First-principles data

DFT-r2SCAN predicts that NaMnVF₆ [P4₂nm] (remark: doubtful: the run may have ended in a false, metastable or unconverged electronic or spin state) has a density of states within about 0.4 eV of the Fermi level of 0.360 states/eV per atom and a spin polarisation near the Fermi level of 100 %.
DFT-PBE gives Ga3NO3 [R-3m] (+2% uniaxial strain along [11-20]) a volume of 10.8 Å³ per atom.
DFT-PBEsol gives a nanosheet of Mg₂SnBr₆ (in-plane εxx = εyy = -1.6%) an energy relative to the unstrained cell of 3.058 meV/atom and a mean in-plane stress, positive in tension of -0.615 N/m.
DFT-PBE gives VMn₂P₁₂ [C2/c] a largest spin moment on one atom of 0.760 μB.
r2SCAN+SOC gives ordered In₀.₄Ga₀.₆As [C2] a shear modulus (Hill average) of 38.74 GPa, a Young's modulus (Hill average) of 97.14 GPa, a Poisson's ratio (Hill average) of 0.254, a Vickers hardness (empirical estimate) of 5.850 GPa and a longitudinal speed of sound in a polycrystal of 4.650 km/s.
DFT-r2SCAN gives Cd2SeTe [Ima2] an energy relative to the R3m order of -2.343 meV/atom.
DFT-PBEsol predicts that WC₃O₈ [C2] has a mean distance from the C site to its 4 nearest neighbours of 1.401 Å.
DFT-PBEsol gives Sr₂RuFeO₆ [P4/mmm] a volume of 11.6 Å³ per atom.
DFT (LDA) gives SnSb₂O₆ [R3] a calculated smallest direct gap of 1.901 eV.
DFT-r2SCAN predicts that a nanosheet of ordered Hf₀.₇₅Ti₀.₂₅S₂ (in-plane εxx = εyy = -2%) has an ionization potential of 6.40 eV.
DFT-PBEsol gives La2CoNi7Zn2 [P-6m2] (+3% biaxial strain in the (0001) plane, other dimensions held) a density of states within about 0.4 eV of the Fermi level of 0.934 states/eV per atom, a spin polarisation near the Fermi level of -31.51 %, a largest spin moment on one atom of 1.206 μB, an energy relative to the unstrained cell of 21.61 meV/atom and a mean in-plane stress, positive in tension of 7.670 GPa.
AM05 gives Si₈CGe₇ [C2] (+0.75% equibiaxial strain in (001)) (remark: doubtful: the gap is so narrow that the bands may be inverted) a mean electron mass of 0.28 electron masses.
DFT-PBEsol gives LuAgSe₂ [P2₁2₁2₁] (+2.4% uniaxial deformation along [100], cell otherwise fixed) an energy relative to the unstrained cell of 2.942 meV/atom and a uniaxial stress, positive in tension of 1.796 GPa.
Experiment gives HfZrSi2O8 (alloy, I41/amd) a highest zone-centre phonon of 1014 cm⁻¹ (Raman spectroscopy). DFT-PBE gives HfZrSi2O8 [I-4] (remark: without LO-TO splitting) a top optical phonon of 857 cm⁻¹.
DFT-PBEsol gives KBaZrNbO6 [F-43m] (remark: without LO-TO splitting) a top optical phonon of 838 cm⁻¹.
PBE+D3(BJ) predicts that Ti₂SiO₂ [I4̄m2] has a volume of 15.7 Å³ per atom.
DFT-HSE06 predicts that scandium tantalate (ScTaO₄) [P4̄m2] has a calculated band gap of 4.16 eV.
PET-OMAD-S+D3(BJ) (machine-learned potential) gives MgScSe₂I [I4̄m2] a volume of 27.7 Å³ per atom.
PET-OMAD-S (machine-learned potential) gives ordered Sn₀.₅Ge₀.₅ [F4̄3m] a bulk modulus of 49 GPa.
DFT-PBE predicts that TiSiC₂ [P3m1] (+3.6% equibiaxial strain in (0001)) has an energy relative to the unstrained cell of 33.28 meV/atom and a mean in-plane stress, positive in tension of 11.83 GPa.
r2SCAN+rVV10 gives MnNiSb₂S₆ [C2] a density of states within about 0.2 eV of the Fermi level of 0.296 states/eV per atom, a spin polarisation near the Fermi level of 31.93 % and a largest spin moment on one atom of 3.001 μB.
DFT-r2SCAN gives ordered Mg₂Ge₀.₅Si₀.₅O₄ [P3m1] a mean electron mass of 0.44 electron masses.
In the lab, Li2Pt (P6/mmm) shows a volume of 13.52 Å³/atom (diffraction). MACE-MPA-0 (machine-learned potential) predicts that Li₂Pt [P6₃/mmc] has a volume of 13.7 Å³ per atom.
rev-vdW-DF2 gives ordered Ta₁.₅Nb₀.₅Se₈I [F222] (ε_[001] = -2%, uniaxial) a calculated smallest direct gap of 0.168 eV.